DFT results

Si | PBE | shear modulus (Hill average) 65.38 GPa | Young's modulus (Hill average) 157.2 GPa | elastic constant C11 155.4 GPa | elastic constant C12 54.22 GPa | elastic constant C44 77.64 GPa | Poisson's ratio (Hill average) 0.202; vs experiment: shear modulus = 68.9 GPa, Young's modulus = 165 GPa (single crystal, whisker), C11 = 165.7 GPa (single crystal, 298 K, adiabatic), C12 = 63.9 GPa (diamond, single crystal, pure), C44 = 79.2 GPa (diamond, single crystal), Poisson's ratio = 0.28 (cubic)
cubic ordered Sn$_{0.625}$Si$_{0.375}$ (P-43m) | RPBE | shear modulus (Hill average) 30.32 GPa | Young's modulus (Hill average) 74.39 GPa | highest zone-centre vibration of the computed cell 310.9 cm⁻¹ | energy of mixing from Si and Sn in the Fd-3m structure 152.6 meV/atom
Ge | PBE (remark: doubtful) | shear modulus (Hill average) 38.97 GPa | Young's modulus (Hill average) 95.98 GPa | elastic constant C11 99.39 GPa | elastic constant C12 39.73 GPa | elastic constant C44 46.59 GPa | Poisson's ratio (Hill average) 0.232; vs experiment: shear modulus = 52 GPa (300 K), Young's modulus = 128 GPa, C11 = 129.8 GPa (single crystal, 298 K), C12 = 47.9 GPa (single crystal, 293 K, ultrasonic), C44 = 68.16 GPa, Poisson's ratio = 0.207 (isotropic average of measured elastic constants)
triclinic GeHfN$_4$O$_2$Si$_2$ (P1) | MACE-MPA-0 (machine-learned potential) | shear modulus (Hill average) 37.20 GPa | Young's modulus (Hill average) 97.53 GPa | highest zone-centre vibration of the computed cell 912.4 cm⁻¹ | energy of mixing from GeSiN2O and HfSiN2O in the Cm structure 40.59 meV/atom | Poisson's ratio (Hill average) 0.311 | longitudinal speed of sound in a polycrystal 5.331 km/s
monoclinic Co$_5$Fe$_2$ (C2/m) | EAM (force field) | shear modulus (Hill average) 46.94 GPa | Young's modulus (Hill average) 128.3 GPa | Poisson's ratio (Hill average) 0.366 | longitudinal speed of sound in a polycrystal 5.093 km/s | transverse speed of sound in a polycrystal 2.340 km/s | elastic Debye temperature 350.4 K
tetragonal AgCuSn (I4/mmm) | PET-OMat-S (machine-learned potential) | shear modulus (Hill average) 20.32 GPa | Young's modulus (Hill average) 55.98 GPa | elastic constant C11 101.6 GPa | elastic constant C12 49.66 GPa | elastic constant C13 66.81 GPa | elastic constant C33 131.8 GPa
Al2SSe (P-6m2) | MACE-MPA-0+D3(BJ) (machine-learned potential) | shear modulus (Hill average) 22.54 GPa | Young's modulus (Hill average) 56.27 GPa | elastic constant C11 100.6 GPa | elastic constant C12 33.56 GPa | elastic constant C13 17.18 GPa | elastic constant C33 39.78 GPa
monoclinic ordered Sb$_2$S$_{0.5}$SeTe$_{1.5}$ (Cm) | PET-MAD-S 1.6+D3(BJ) (machine-learned potential) | shear modulus (Hill average) 17.78 GPa | Young's modulus (Hill average) 44.09 GPa
orthorhombic Ge$_6$Nb$_2$Ta (C222) | PET-MAD-S 1.6 (machine-learned potential) | shear modulus (Hill average) 115.9 GPa | Young's modulus (Hill average) 272.2 GPa | highest zone-centre vibration of the computed cell 252.9 cm⁻¹ | energy of mixing from TaGe2 and NbGe2 in the P6222 structure 0.066 meV/atom | Poisson's ratio (Hill average) 0.174 | longitudinal speed of sound in a polycrystal 5.645 km/s
BiSbSeTe2 (R3m) | PBE+D3(BJ) | shear modulus (Hill average) 24.50 GPa | Young's modulus (Hill average) 60.76 GPa | elastic constant C11 82.73 GPa | elastic constant C12 20.02 GPa | elastic constant C13 26.36 GPa | elastic constant C33 48.21 GPa
cubic C$_4$TaW$_3$ (Pm-3m) | PET-OMAD-S (machine-learned potential) | shear modulus (Hill average) 136.6 GPa | Young's modulus (Hill average) 362.9 GPa | highest zone-centre vibration of the computed cell 616.2 cm⁻¹
thortveitite-type Cd$_2$O$_7$V$_2$ | r2SCAN | shear modulus (Hill average) 30.03 GPa | Young's modulus (Hill average) 81.55 GPa | Poisson's ratio (Hill average) 0.358 | longitudinal speed of sound in a polycrystal 5.364 km/s | transverse speed of sound in a polycrystal 2.525 km/s | elastic Debye temperature 350.6 K
Fe6AlInC2 (Fm-3m) | r2SCAN (remark: doubtful) | shear modulus (Hill average) 88.38 GPa | Young's modulus (Hill average) 225.7 GPa | Poisson's ratio (Hill average) 0.277 | longitudinal speed of sound in a polycrystal 6.269 km/s | transverse speed of sound in a polycrystal 3.483 km/s | elastic Debye temperature 512.9 K
rhombohedral AgCu$_3$Mg$_2$ (R-3m) | PET-OMat-S (machine-learned potential) | shear modulus (Hill average) 30.78 GPa | Young's modulus (Hill average) 82.28 GPa | highest zone-centre vibration of the computed cell 288.2 cm⁻¹ | Poisson's ratio (Hill average) 0.337 | longitudinal speed of sound in a polycrystal 4.515 km/s | transverse speed of sound in a polycrystal 2.241 km/s
tetragonal C$_2$NbW (P4/mmm) | PET-MAD-S 1.6 (machine-learned potential) | shear modulus (Hill average) 132.6 GPa | Young's modulus (Hill average) 345.6 GPa | energy of mixing from NbC and WC in the Fm-3m structure -6.288 meV/atom
monoclinic Cd$_2$O$_8$SSe (Pm) | MACE-MPA-0 (machine-learned potential) | shear modulus (Hill average) 23.33 GPa | Young's modulus (Hill average) 61.07 GPa | highest zone-centre vibration of the computed cell 1078 cm⁻¹ | energy of mixing from CdSO4 and CdSeO4 in the Pmn21 structure 1.908 meV/atom
trigonal Nb$_2$Ru$_9$Ta (P-3m1) | MACE-MPA-0 (machine-learned potential) | shear modulus (Hill average) 105.4 GPa | Young's modulus (Hill average) 277.7 GPa | elastic constant C11 412.0 GPa | elastic constant C12 184.4 GPa | elastic constant C13 165.6 GPa | elastic constant C33 431.3 GPa
Co3Pd (Pmm2) | SevenNet-0 (machine-learned potential) | shear modulus (Hill average) 53.17 GPa | Young's modulus (Hill average) 143.4 GPa | Poisson's ratio (Hill average) 0.348
SnGeTe2 (P4/mmm) | PBEsol | shear modulus (Hill average) 37.53 GPa | Young's modulus (Hill average) 90.58 GPa | energy of mixing from SnTe and GeTe in the Fm-3m structure 34.77 meV/atom
MgCuO2 (P21/m, No. 11) | MACE-MPA-0+D3(BJ) (machine-learned potential) | shear modulus (Hill average) 72.17 GPa | Young's modulus (Hill average) 182.4 GPa | Poisson's ratio (Hill average) 0.264
MgCd4ZnSe6 (Pm) | MACE-MPA-0 (machine-learned potential) | shear modulus (Hill average) 15.04 GPa | Young's modulus (Hill average) 40.34 GPa | Poisson's ratio (Hill average) 0.341 | longitudinal speed of sound in a polycrystal 3.565 km/s | transverse speed of sound in a polycrystal 1.749 km/s | elastic Debye temperature 191.4 K
MnFeCo2 (Imm2) | MEAM (force field) | shear modulus (Hill average) 52.36 GPa | Young's modulus (Hill average) 144.0 GPa | Poisson's ratio (Hill average) 0.375 | longitudinal speed of sound in a polycrystal 5.625 km/s | transverse speed of sound in a polycrystal 2.515 km/s | elastic Debye temperature 374.6 K
tetragonal PbS$_3$SeSn$_3$ (P4/mmm) | PET-OMat-S (machine-learned potential) | shear modulus (Hill average) 24.63 GPa | Young's modulus (Hill average) 63.97 GPa | highest zone-centre vibration of the computed cell 122.7 cm⁻¹ | Poisson's ratio (Hill average) 0.298 | longitudinal speed of sound in a polycrystal 3.833 km/s | transverse speed of sound in a polycrystal 2.055 km/s
ZnGeN2 (R3m) | PET-OMat-S+D3(BJ) (machine-learned potential) | shear modulus (Hill average) 79.05 GPa | Young's modulus (Hill average) 201.5 GPa | elastic constant C11 274.6 GPa | elastic constant C12 99.52 GPa | elastic constant C13 72.65 GPa | elastic constant C33 301.4 GPa